## Ru2Co3Ni3 (P-4m2)
PET-OMat-S (machine-learned potential) results
C44: 135.3 GPa
maximum zone-centre vibrational frequency of the computational cell: 235.7 1/cm

## trigonal Cd3HgSeSTe2 (P3m1), superlattice, 1/1 stacking
PET-MAD-S 1.6 (machine-learned potential) results
C44: 7.84 GPa
maximum zone-centre vibrational frequency of the computational cell: 259.0 1/cm
Poisson's ratio from the Hill-averaged bulk and shear moduli: 0.384
longitudinal sound velocity v_l (polycrystalline): 3.115 km s⁻¹
v_t (polycrystal): 1.354 km s⁻¹
elastic Debye temperature θ_D: 144.7 K

## trigonal Hg4TeSSe2 (P3m1), superlattice, 1/1 stacking
DFT (PBE) results
remark: doubtful
C44: 10.87 GPa
Poisson's ratio from the Hill-averaged bulk and shear moduli: 0.371
longitudinal sound velocity v_l (polycrystalline): 2.749 km s⁻¹
v_t (polycrystal): 1.246 km s⁻¹
elastic Debye temperature θ_D: 132.3 K

## hexagonal TaNbC2 (P-6m2)
PET-MAD-S 1.6 (machine-learned potential) results
C44: 28.93 GPa
maximum zone-centre vibrational frequency of the computational cell: 595.3 1/cm

## trigonal Ta2TiWC2N2 (P3m1), superlattice, 1/1 stacking
PET-OMat-S (machine-learned potential) results
C44: 158.3 GPa

## tetragonal TaNbS2F4 (P4/mmm), superlattice, 1/1 stacking
PET-MAD-S 1.6 (machine-learned potential) results
C44: 25.49 GPa

## trigonal HfSeS (P-3m1), superlattice, 2/2 stacking
PBE+D3(BJ) results
C44: 13.23 GPa
Poisson's ratio from the Hill-averaged bulk and shear moduli: 0.213

## rutile (TiO2)
rigid-ion Morse (force field) results
C44: 134.8 GPa
Poisson's ratio from the Hill-averaged bulk and shear moduli: 0.257
longitudinal sound velocity v_l (polycrystalline): 9.762 km s⁻¹
v_t (polycrystal): 5.583 km s⁻¹
elastic Debye temperature θ_D: 844.3 K
experiment: C44 125 GPa (rutile, single crystal, 293 K), Poisson's ratio 0.28 (296 K, purity 99.6%, sample density 4.01 g/cm3), longitudinal speed of sound 9.27 km/s (rutile, polycrystal), transverse speed of sound 5.15 km/s (rutile, polycrystal), Debye temperature 781 K (from elastic constants, from Voigt-Reuss-Hill speeds of measured elastic constants)

## Mg2ZnAs2 (P-4m2)
PET-OMat-S (machine-learned potential) results
C44: 39.19 GPa
maximum zone-centre vibrational frequency of the computational cell: 225.8 1/cm

## tetragonal Mn2NiCuBi2 (P-4m2)
SevenNet-0 (machine-learned potential) results
C44: 19.49 GPa
maximum zone-centre vibrational frequency of the computational cell: 192.4 1/cm

## trigonal Pb2SSe (P3m1)
PET-MAD-S 1.6 (machine-learned potential) results
C44: 27.89 GPa

## tetragonal Ga4AsPSb2 (P-4m2), superlattice, 1/1 stacking
PET-OMat-S+D3(BJ) (machine-learned potential) results
C44: 44.00 GPa
Poisson's ratio from the Hill-averaged bulk and shear moduli: 0.254
empirical Vickers hardness estimate: 5.298 GPa
longitudinal sound velocity v_l (polycrystalline): 4.521 km s⁻¹
v_t (polycrystal): 2.596 km s⁻¹
elastic Debye temperature θ_D: 293.4 K

## trigonal PdCuInBi (P3m1)
PET-MAD-S 1.6 (machine-learned potential) results
C44: 40.01 GPa
maximum zone-centre vibrational frequency of the computational cell: 199.1 1/cm
Poisson's ratio from the Hill-averaged bulk and shear moduli: 0.385
longitudinal sound velocity v_l (polycrystalline): 3.349 km s⁻¹
v_t (polycrystal): 1.450 km s⁻¹
elastic Debye temperature θ_D: 178.3 K

## trigonal CdMgZn2Se4 (P3m1)
PET-OMat-S+D3(BJ) (machine-learned potential) results
C44: 16.24 GPa
maximum zone-centre vibrational frequency of the computational cell: 313.7 1/cm

## trigonal Hg2SeS (P3m1)
MACE-MPA-0 (machine-learned potential) results
C44: 10.98 GPa
maximum zone-centre vibrational frequency of the computational cell: 219.3 1/cm

## hexagonal AlBNAs (P-6m2)
PET-OMat-S+D3(BJ) (machine-learned potential) results
C44: 3.30 GPa

## TiWCo4Al2 (P4/mmm), 1 + 1 superlattice
PET-OMat-S (machine-learned potential) results
C44: 104.0 GPa
Poisson's ratio from the Hill-averaged bulk and shear moduli: 0.299
longitudinal sound velocity v_l (polycrystalline): 5.945 km s⁻¹
v_t (polycrystal): 3.182 km s⁻¹
elastic Debye temperature θ_D: 453.7 K

## trigonal Ge2S3Se (P3m1)
PET-MAD-S 1.6+D3(BJ) (machine-learned potential) results
C44: 9.15 GPa
maximum zone-centre vibrational frequency of the computational cell: 406.9 1/cm

## trigonal Zn4TeSSe2 (P3m1), superlattice, 1/1 stacking
PET-MAD-S 1.6 (machine-learned potential) results
C44: 24.89 GPa
Poisson's ratio from the Hill-averaged bulk and shear moduli: 0.291
longitudinal sound velocity v_l (polycrystalline): 4.359 km s⁻¹
v_t (polycrystal): 2.368 km s⁻¹
elastic Debye temperature θ_D: 275.1 K

## trigonal IrNiPtCu3 (P3m1), superlattice, 1/1 stacking
SevenNet-0 (machine-learned potential) results
C44: 45.25 GPa
maximum zone-centre vibrational frequency of the computational cell: 246.9 1/cm
Poisson's ratio from the Hill-averaged bulk and shear moduli: 0.370
longitudinal sound velocity v_l (polycrystalline): 4.340 km s⁻¹
v_t (polycrystal): 1.972 km s⁻¹
elastic Debye temperature θ_D: 280.1 K

## tetragonal MgZnCd2O4 (P4/mmm), superlattice, 1/1 stacking
SevenNet-0 (machine-learned potential) results
C44: 57.54 GPa
Poisson's ratio from the Hill-averaged bulk and shear moduli: 0.354
longitudinal sound velocity v_l (polycrystalline): 5.784 km s⁻¹
v_t (polycrystal): 2.750 km s⁻¹
elastic Debye temperature θ_D: 401.7 K

## hexagonal HfZrW2N4 (P-6m2), superlattice, 1/1 stacking
MACE-MPA-0 (machine-learned potential) results
C44: 77.96 GPa
Poisson's ratio from the Hill-averaged bulk and shear moduli: 0.307
longitudinal sound velocity v_l (polycrystalline): 5.209 km s⁻¹
v_t (polycrystal): 2.749 km s⁻¹
elastic Debye temperature θ_D: 411.8 K

## rhombohedral CdHgSTe (R3m)
Stillinger-Weber (force field) results
C44: 21.16 GPa
maximum zone-centre vibrational frequency of the computational cell: 346.9 1/cm
Poisson's ratio from the Hill-averaged bulk and shear moduli: 0.308
longitudinal sound velocity v_l (polycrystalline): 3.350 km s⁻¹
v_t (polycrystal): 1.764 km s⁻¹
elastic Debye temperature θ_D: 191.1 K

## Janus SnSSe (P3m1)
DFT-LDA results
C44: 16.59 GPa
Poisson's ratio from the Hill-averaged bulk and shear moduli: 0.283

## trigonal TiPtSe2Te2 (P3m1), superlattice, 1/1 stacking
PET-MAD-S 1.6 (machine-learned potential) results
C44: 11.41 GPa
Poisson's ratio from the Hill-averaged bulk and shear moduli: 0.260
longitudinal sound velocity v_l (polycrystalline): 2.800 km s⁻¹
v_t (polycrystal): 1.595 km s⁻¹
elastic Debye temperature θ_D: 180.0 K

## rhombohedral Na2TaNbO6 (R3)
MACE-MPA-0 (machine-learned potential) results
C44: 47.41 GPa
maximum zone-centre vibrational frequency of the computational cell: 906.0 1/cm
Poisson's ratio from the Hill-averaged bulk and shear moduli: 0.278
longitudinal sound velocity v_l (polycrystalline): 5.805 km s⁻¹
v_t (polycrystal): 3.219 km s⁻¹
elastic Debye temperature θ_D: 461.1 K

## trigonal HfNbCN (P3m1)
PET-OMAD-S (machine-learned potential) results
C44: 118.7 GPa
maximum zone-centre vibrational frequency of the computational cell: 715.9 1/cm
Poisson's ratio from the Hill-averaged bulk and shear moduli: 0.264
longitudinal sound velocity v_l (polycrystalline): 6.469 km s⁻¹
v_t (polycrystal): 3.661 km s⁻¹
elastic Debye temperature θ_D: 541.7 K

## hexagonal CsSnP (P6_3mc)
PET-OMAD-S (machine-learned potential) results
C44: 19.28 GPa
maximum zone-centre vibrational frequency of the computational cell: 284.8 1/cm
Poisson's ratio from the Hill-averaged bulk and shear moduli: 0.265
longitudinal sound velocity v_l (polycrystalline): 3.319 km s⁻¹
v_t (polycrystal): 1.876 km s⁻¹
elastic Debye temperature θ_D: 194.8 K

## tetragonal ScNbRuFe (P4mm)
SevenNet-l3i5 (machine-learned potential) results
C44: 37.55 GPa
maximum zone-centre vibrational frequency of the computational cell: 268.7 1/cm

## hexagonal HfTiCN (P-6m2), superlattice, 2/2 stacking
MACE-MPA-0 (machine-learned potential) results
C44: 104.9 GPa
Poisson's ratio from the Hill-averaged bulk and shear moduli: 0.259
longitudinal sound velocity v_l (polycrystalline): 6.687 km s⁻¹
v_t (polycrystal): 3.815 km s⁻¹
elastic Debye temperature θ_D: 565.0 K
experiment: HfTiCN (alloy, Fm-3m): Poisson's ratio 0.21 (sound velocity)

## tetragonal Mn2Cu2Cd2AlIn (P4mm), superlattice, 1/1 stacking
SevenNet-l3i5 (machine-learned potential) results
C44: 37.13 GPa
Poisson's ratio from the Hill-averaged bulk and shear moduli: 0.356
longitudinal sound velocity v_l (polycrystalline): 3.839 km s⁻¹
v_t (polycrystal): 1.817 km s⁻¹
elastic Debye temperature θ_D: 241.7 K

## hexagonal HfNbN2 (P-6m2)
PET-OMat-S (machine-learned potential) results
C44: 121.4 GPa
maximum zone-centre vibrational frequency of the computational cell: 635.3 1/cm
Poisson's ratio from the Hill-averaged bulk and shear moduli: 0.279
longitudinal sound velocity v_l (polycrystalline): 6.645 km s⁻¹
v_t (polycrystal): 3.680 km s⁻¹
elastic Debye temperature θ_D: 544.6 K